DFT results

1. DyHg₄Tm₃ (Im3̄m): r2SCAN V/N 24 Å³ per atom
2. YBeGe2 (Cmcm): r²SCAN+rVV10 V/N 18 Å³ per atom
3. RhScSn (P6̄2m): r2SCAN V/N 19 Å³ per atom
4. Ba₅Cu₇K₇O₁₂ (Amm2): r²SCAN+U V/N 20 Å³ per atom
5. PbMoO4 (I41/amd): HSE06 V/N 17 Å³ per atom [measured: PbMoO4 (I41/a): volume = 14.88 Å³/atom (diffraction)]
6. CuGa₅Hf₂ (P4/mmm): r2SCAN V/N 16 Å³ per atom
7. O₆SbTiY (Pna2₁): r2SCAN V/N 12 Å³ per atom
8. hexagonal Ge2Sb2Te5 (P-3m1): r²SCAN+D4 V/N 31 Å³ per atom
9. K2NaAgAl4S8 (P21/c): r²SCAN+rVV10 V/N 23 Å³ per atom
10. BiNaO₈W₂ (P1̄): r²SCAN+rVV10 V/N 13 Å³ per atom
11. ScGe3 (Cmcm): r2SCAN V/N 18 Å³ per atom
12. CaO₆V₂ (Cmme): r²SCAN+U V/N 15 Å³ per atom